DFT results

With HSE06, we obtain for Ba2TaRuO6 (space group P4/mmm) a density of electronic states g(E) within roughly 0.4 eV on either side of the Fermi level of 0.058 states/eV per atom, a degree of spin polarisation around EF of -99.94 % and a largest atomic spin magnetic moment of 0.667 μB.
Calculations on SrCaGe₄O₁₀ (space group P1) with r2SCAN (remark: doubtful) yield a formation energy of -2.30 eV/atom.
With PBEsol, we obtain for the (100) face of BaMnAs₂O₈ (space group C2/m) (slab thickness = 8.1 Å) (remark: not the ground state) a net spin moment of 0.08 μB/atom.
With HSE06, we obtain for a (100)-cut slab of WCo₂Ni (t_film ≈ 9 Å, surface ∥ parent {110}_tet, Pt replacing the outermost Co) a work function φ of 5.38 eV.
Calculations on the (100) surface of NbNi2Si2 (space group I4/mmm) (5.4 Å film) with r2SCAN yield a density of electronic states g(E) within roughly 0.2 eV on either side of the Fermi level of 0.695 states/eV per atom.
With PBEsol, we obtain for BaMgSi (space group Pnma) a volume of 26.7 Å³ per atom. Experimentally, BaMgSi (P4/nmm) has a volume of 27.88 Å³/atom (diffraction).
With vdW-DF2, we obtain for the (10-11) surface of hcp Ni (space group P63/mmc) (9.4 Å film) a surface energy of 1.88 J/m². In experiments on Ni (Fm-3m), the mean surface energy is 1.9 J/m².
With HSE06, we obtain for TaNbCN (space group P3m1) a density of electronic states g(E) within roughly 0.4 eV on either side of the Fermi level of 0.305 states/eV per atom.
With OFR2, we obtain for Zr substituting for Y in YFeSi (space group P4/nmm) (1 in 8) (remark: doubtful: it includes the strain energy of another functional's geometry) a substitution energy of -0.07 eV.
With PET-OMAD-S (machine-learned potential), we obtain for Ti₃Nb₃Ta₂C₆ (space group Pm) a formation energy of -0.75 eV/atom.
Calculations on InSbO₂ (space group R3̄m) with HSE06 (remark: doubtful) yield a density of electronic states g(E) within roughly 0.4 eV on either side of the Fermi level of 0.136 states/eV per atom.
With optB86b-vdW, we obtain for I substituting for S (IS) in 2H-TaS₂ (space group P6₃/mmc) (1 in every 16 substituted) (remark: doubtful: it includes the strain energy of another functional's geometry) a substitution energy of 0.33 eV.
With HISS, we obtain for a neutral Ca monovacancy (VCa) (site 2 of 2) in SrCa₂YPt (space group P4/mmm) (30 atoms/cell) a density of electronic states g(E) within roughly 0.4 eV on either side of the Fermi level of 0.691 states/eV per atom.
Calculations on the (010) face of ordered InP₀.₈Sb₀.₂ (space group Cm) (slab thickness = 6.4 Å) with r2SCAN yield a surface energy of 0.66 J/m².
Calculations on the (0001) face of Mn₃C₂ (space group R3̄c) (slab thickness = 6.6 Å) with PBEsol yield a net spin moment of 1.16 μB/atom.
Calculations on the (001) face of Ba₃Si₂As₄ (space group C2/c) (slab thickness = 6.5 Å) with HSE06 yield a surface energy of 0.35 J/m².
With BEEF-vdW, we obtain for the (11-20) surface of MgYAu4Zn2 (space group R-3m) (11.2 Å film) a work function φ of 4.37 eV.
With r2SCAN+rVV10, we obtain for a neutral Se monovacancy (VSe) (site 1 of 4) in ordered CdS₀.₅Se₀.₅ (space group R3m) (48 atoms/cell) a calculated largest gap near EF of 1.133 eV and a calculated highest occupied to lowest unoccupied eigenvalue gap of 1.133 eV.
Calculations on the (010) surface of HfNiP (space group Pnma) (3.7 Å film) with r2SCAN yield a surface energy of 2.15 J/m².
With r2SCAN, we obtain for a (0001)-cut slab of MnAu₃ (≈9 Å thick, Au → Pd substitution at the outermost Au sites) a net spin moment of 1.17 μB/atom.
With evGW@r2SCAN, we obtain for SiC (space group P3m1) a calculated largest gap near EF of 2.721 eV and a calculated highest occupied to lowest unoccupied eigenvalue gap of 2.721 eV. When SiC (8H, P63mc) is measured, the band gap is 2.86 eV (indirect, exciton gap).
Calculations on Ta substituting for Ti (TaTi) in CrTi₂Ge₂ (space group P4/mbm) (1 in every 12 substituted) with r2SCAN yield a density of electronic states g(E) within roughly 0.4 eV on either side of the Fermi level of 0.520 states/eV per atom.
With r2SCAN, we obtain for YLuS₂Te (space group C2) a Debye temperature (elastic) of 239.2 K.
With r2SCAN, we obtain for a neutral Zn monovacancy (v_Zn) in V₂Co₂Zn (space group P4/mbm) (30 atoms/cell) an average nearest-neighbor outward relaxation at the defect site of 0.019 angstrom and a displacement d_max of the most displaced host atom of 0.185 angstrom.
With OFR2, we obtain for the (010) surface of Y3CoTe (space group P21/m) (9.7 Å film) a work function φ of 3.06 eV.
Calculations on NaGeP (space group P6₃mc) with PET-OMAD-S (machine-learned potential) yield a K0 of 42 GPa.
Calculations on the neutral B interstitial (Bᵢ) in CaPtGa (space group P6̄m2) (36-atom supercell, referenced to the pure elements) with PBEsol yield a defect formation enthalpy ΔHf of 0.71 eV.
Calculations on the (100) face of Ga₈Al₃ (space group C2/m) (slab thickness = 8.5 Å) with HSE06 yield a calculated energy band gap of 0.00 eV.
With PBEsol, we obtain for the (11-20) surface of Fe3Co5 (space group P3m1) (6.1 Å film) a ⟨dNN⟩ of 2.365 angstrom, a separation of the film's two opposite outermost atomic planes of 5.230 angstrom and a smallest interatomic separation of 2.337 angstrom.
Calculations on a neutral La monovacancy (VLa) (next to 1 As, 2 Bi and 3 Te) in La₆Bi₂AsTe₃ (space group P1̄) (36 atoms/cell) with r2SCAN+SOC yield a density of electronic states g(E) within roughly 0.4 eV on either side of the Fermi level of 0.396 states/eV per atom.
With PBEsol, we obtain for the (110) face of Ca₃Pd₂Ag (space group P4/mmm) (slab thickness = 10.0 Å) a density of electronic states g(E) within roughly 0.2 eV on either side of the Fermi level of 0.313 states/eV per atom.
With PET-MAD-S 1.6+D3(BJ) (machine-learned potential), we obtain for an isolated sheet of WMoS₃Se (space group Pmc2₁) (2-layer) an energy of cleavage of 0.49 J/m².